Computed values

| Compound | Symmetry | Case | Functional | Remark | Result | expt. |
|---|---|---|---|---|---|---|
| orthorhombic LiRhF₄ | Cmmm | - | HSE06+D3(BJ) | - | calculated smallest direct gap 3.916 eV; hole mass (harmonic mean over directions) 3.768 m_e | - |
| wolframite-type ScNbO4 | P2/c | - | WC | - | calculated smallest direct gap 3.468 eV | band gap 4.8 eV (monoclinic wolframite-type, powder, UV-vis diffuse reflectance) |
| CsK3Cl4 | Cmmm | +1.5% biaxial strain in the (010) plane | HLE17 | - | calculated smallest direct gap 6.493 eV | - |
| orthorhombic Cu₂SiS₃ | Cmc2₁ | uniaxially strained by -2% along [100] | PBEsol | - | calculated smallest direct gap 1.385 eV | unstrained Cu2SiS3 (Cc): band gap 2.56 eV (powder) |
| K2CaMgF6 | Fm-3m | on the lattice of Rb2CaMgF6 | PBE0-1/3 | - | calculated smallest direct gap 10.47 eV | - |
| RhBiSe | P213 | at 10 GPa | HSE06 | - | calculated smallest direct gap 1.147 eV | - |
| rhombohedral cesium triiodide | R3̄m | - | PBEsol | - | calculated smallest direct gap 1.887 eV | CsI3 (Pnma): band gap 1.79 eV (single crystal) |
| NaAlSbH | P63mc | - | HSE06 | - | calculated smallest direct gap 2.778 eV | - |
| monoclinic GaAl₅P₅As | Cm | (001) plane strained biaxially by -1% | HISS | - | calculated smallest direct gap 2.757 eV | - |
| rutile lead(IV) oxide | - | (100) plane strained biaxially by +2.4% | PBEsol | doubtful: the gap is so narrow that the bands may be crossed or inverted | calculated smallest direct gap 0.168 eV | - |
| monoclinic In₂AlGaP₂Sb₂ | Cm | - | revTPSS | - | calculated smallest direct gap 0.428 eV | - |
| rhombohedral InAl₄N₅ | R3̄m | - | r2SCAN | - | calculated smallest direct gap 3.843 eV | Al0.8In0.2N (alloy, P63mc): band gap 4.24 eV (film, along c, 300 K, spectroscopic ellipsometry) |
| In2Al5As4P3 | R3m | -0.5% biaxial strain in the (0001) plane | mBEEF | - | calculated smallest direct gap 1.710 eV | - |
| cubic Sr₂AuAs | Fm3̄m | - | r2SCAN0 | - | calculated smallest direct gap 1.909 eV | - |
| rhombohedral InAlP₂ | R3m | - | HSE06 | - | calculated smallest direct gap 2.270 eV | Al0.5In0.5P (alloy, F-43m): smallest direct gap 2.69 eV (film, 5 K) |
| K2BaMgP2 | P-4m2 | - | HSEsol | - | calculated smallest direct gap 1.387 eV | - |
| Rb2NaLiSe2 | P-4m2 | - | LDA | - | calculated smallest direct gap 2.071 eV | - |
| Rh2O3(II)-type indium(III) oxide | - | (001) plane strained biaxially by +1.5% | HSE06 | - | calculated smallest direct gap 2.408 eV | unstrained In2O3 (Ia-3): band gap 2.61 eV |
| tetragonal K₂HgSiSe₄ | I4̄2m | uniaxially strained by -1.2% along [001] | M11 | - | calculated smallest direct gap 7.277 eV | - |
| CuHg2InTeS3 | P1 | - | HISS+SOC | - | calculated smallest direct gap 1.049 eV; hole mass (harmonic mean over directions) 0.262 m_e | - |
| defect chalcopyrite cadmium indium telluride | - | under 3 GPa pressure | GLLB-SC | - | calculated smallest direct gap 1.641 eV | CdIn2Te4 (I-4) at ambient pressure: smallest direct gap 1.25 eV (293 K, unpolarized, optical absorption) |
| TiMnRhSi | F-43m | - | HISS | - | calculated smallest direct gap 2.373 eV; hole mass (harmonic mean over directions) 0.397 m_e; shear modulus (Hill average) 166.1 GPa; Young's modulus (Hill average) 408.1 GPa; elastic constant C11 466.1 GPa; elastic constant C12 142.4 GPa | - |
| In3AlAs3Sb | Pmm2 | at 2 GPa | HSE06 | - | calculated smallest direct gap 0.679 eV | - |
| cubic gold(I) nitride | Pm3̄m | - | HISS | - | calculated smallest direct gap 1.876 eV; hole mass (harmonic mean over directions) 0.192 m_e; shear modulus (Hill average) 31.54 GPa; Young's modulus (Hill average) 86.70 GPa; elastic constant C11 203.4 GPa; elastic constant C12 71.08 GPa | - |
| rhombohedral Ti₂Ge₅C₇ | R3m | (0001) plane strained biaxially by +2.4% | r2SCAN+D3(BJ)-ATM | - | calculated smallest direct gap 1.901 eV | - |
| trigonal Hf₂ZrS₃Se₃ | P3m1 | under 2 GPa pressure | HSE06+D3 | - | calculated smallest direct gap 1.675 eV | - |
| Sb3O4Br | P4/mmm | - | GW (G0W0 from r2SCAN) | - | calculated smallest direct gap 2.166 eV; median energy of the optical transitions 6.264 eV | - |
| tetragonal SnGe₇ | P4̄m2 | - | HSE06 | - | calculated smallest direct gap 0.239 eV | SnGe7 (alloy, Fd-3m): band gap 0.46 eV (film, 295 K, photoluminescence peak) |
| AlB3P2Sb2 | Cmm2 | - | HSE06 | doubtful | calculated smallest direct gap 0.356 eV | - |
| monoclinic LuInSi₂O₇ | C2 | - | PBEsol | - | calculated smallest direct gap 3.498 eV | - |
| monoclinic CsK₄H₅ | C2/m | (001) plane strained biaxially by -1% | mBJ | - | calculated smallest direct gap 5.346 eV | - |
| Pb2HgSTe2 | P-3m1 | - | HSE06 | doubtful | calculated smallest direct gap 1.095 eV | - |